First-principles data

crystal & symmetry & case & expt. & theory & remark & result \\
\hline
ScAgP₂S₆ & P3̄1c & ultrathin sheet, 2 monolayers & - & DFT-LDA & - & ionization energy 6.1 eV \\
In2Ga2SbAs3 & Pm & - & - & GGA-PBE & - & calculated energy gap 0.0 eV \\
Mg₅Au & R32 & Cu substitutional on Au (CuAu), on 1 of 4 sublattice sites & - & GGA-PBEsol & - & substitution energy E_sub 1.4 eV \\
3C-silicon carbide & F4̄3m & (110) slab, hydrogen-terminated film, 6.2 Å thick & - & PBEsol+D3 & - & E_vac − E_CBM 2.7 eV \\
GaAlNAs & P3m1 & - & - & GGA-PBEsol & - & ΔE_f -0.3 eV per atom \\
C16 Zr₂Ni & - & (101) slab, slab thickness = 4.0 Å & - & DFT-LDA & - & density of states N(E) averaged over approximately E_F ± 0.2 eV 1.262 states/eV per atom \\
ordered AlSb₀.₈₇₅As₀.₁₂₅ & Fmm2 & - & - & PET-OMAD-S (machine-learned potential) & - & polycrystalline transverse sound velocity 2.659 km s⁻¹; θ_D^el 289.0 K \\
GeSi₃C₃Sn & P3m1 & Ga substitutional on Ge (GaGe), on 1 of 4 sublattice sites & - & RPBE & doubtful & density of states N(E) averaged over approximately E_F ± 0.4 eV 0.135 states/eV per atom \\
CaZn2Sb2 & P-3m1 & (11-20) surface, 6.7 Å film & - & GGA-PBEsol & - & E_vac − E_CBM 3.2 eV \\
chalcopyrite copper indium diselenide & - & (110) slab, slab thickness = 8.2 Å & - & GGA-PBEsol & - & γ_surf 0.4 J m⁻² \\
HfPtSSe₃ & Pm & - & - & DFT-LDA & doubtful & shear modulus (VRH average) 29.60 GPa; Young's modulus (Voigt–Reuss–Hill average) 74.40 GPa; Poisson's ratio ν_H in the Hill approximation 0.257 \\
In₂GaNSb₂ & I4̄m2 & (100) slab, slab thickness = 6.1 Å & - & PBE+D3 & - & density of states N(E) averaged over approximately E_F ± 0.2 eV 0.194 states/eV per atom \\
MnSb₂Se₄ & P1̄ & - & - & optB86b-vdW & not the ground state; doubtful & spin polarisation of the electronic states near the Fermi level 28.33 % \\
CuPt-ordered Ga2PAs & R3m & (11-20) surface, 4.0 Å film & GaP0.5As0.5 (alloy, F-43m): smallest direct gap = 2.04 eV (polycrystal, 1e+17 carriers per cm³, 300 K, electroreflectance) & WC+SOC & - & calculated smallest valence-to-conduction band gap at the same k-point 1.865 eV \\
Mn3Co3S2O4 & C2/m & - & - & GGA-PBE & doubtful: it includes the strain energy of another functional's geometry & ΔE_f -0.6 eV per atom \\
anti-ThCr2Si2-type La₂BiO₂ & - & Ba substitutional on La (BaLa), on 1 of 10 sublattice sites & - & r²SCAN & doubtful: it includes the strain energy of another functional's geometry & substitution energy E_sub 1.7 eV \\
MgSi & P-1 & Zn substituting for Mg (site 2 of 3), 1 in 18 & - & RPBE+D3 & - & density of states N(E) averaged over approximately E_F ± 0.4 eV 0.271 states/eV per atom \\
ZnN₄H₈Br₂ & C2/m & neutral antisite N on the Br sublattice (NBr), 30-site supercell & - & r²SCAN & doubtful & maximum local spin moment 1.242 μ_B \\
ordered GeSe₀.₅Te₀.₅ & Cm & (010) slab, slab thickness = 10.1 Å & - & WC & - & E_vac − E_CBM 4.1 eV \\
rock salt zirconium nitride & - & (110) slab, slab thickness = 19.3 Å & - & GGA-PBE & doubtful: it includes the strain energy of another functional's geometry & γ_surf 2.6 J m⁻² \\
In₂GaAs₂Sb & Imm2 & (010) slab, slab thickness = 12.9 Å & - & WC & - & E_vac − E_CBM 4.1 eV \\
ordered Sn₀.₅GeSi₁.₅N₄ & C2 & Ga substitutional on Si (GaSi) (site 2 of 2), on 1 of 6 sublattice sites & - & GGA-PBE & - & substitution energy E_sub 3.0 eV \\
ordered AlAs₀.₂₅P₀.₂₅Sb₀.₅ & Cm & - & - & revPBE+D3 & - & conduction-band effective mass 0.36 m₀ \\
TiRu2Cu & P4/mmm & - & - & r²SCAN & - & density of states N(E) averaged over approximately E_F ± 0.2 eV 1.067 states/eV per atom; Fermi-surface average of v_F 3.517 10⁵ m/s \\
stishovite (SiO2) & P42/mnm & - & optical gap = 8.75 eV (single crystal, 290 K, optical absorption threshold) & GGA-PBEsol & - & calculated smallest valence-to-conduction band gap at the same k-point 5.372 eV \\
Sb & Im-3m & - & Sb (R-3m): bulk modulus = 41.1 GPa (298 K) & GGA-PBE & - & compression modulus 62 GPa \\
Ga₂BAs₃ & Imm2 & (100) slab, slab thickness = 3.8 Å & - & revPBE+D3(BJ) & - & ionization energy 5.1 eV \\
α-lithium oxide & - & - & static permittivity = 6 (at 7-15 GHz, before irradiation, microwave cavity perturbation) & GGA-PBE & - & ε(0) 8 \\
beta-mercury sulfide & F4̄3m & (110) slab, slab thickness = 10.4 Å & - & GGA-PBEsol & - & γ_surf 0.2 J m⁻² \\
VS (vanadium monosulfide) & Pnma & (001) slab, slab thickness = 11.4 Å & - & GGA-PBEsol & - & average nearest-neighbor distance ⟨d_NN⟩ 2.271 Å; slab thickness d between the centres of the outermost atoms 10.24 Å; minimum nearest-neighbour distance 2.188 Å \\
ordered Zr₀.₅Hf₀.₅Br₂Cl & C2/m & - & - & r²SCAN & - & density of states N(E) averaged over approximately E_F ± 0.4 eV 0.247 states/eV per atom \\
AlAs (aluminum arsenide) & - & film, in (110) orientation,, thickness ≈ 14 Å, Sb substituted for the outermost As & - & PBE0@PBE & - & E_vac − E_CBM 4.0 eV \\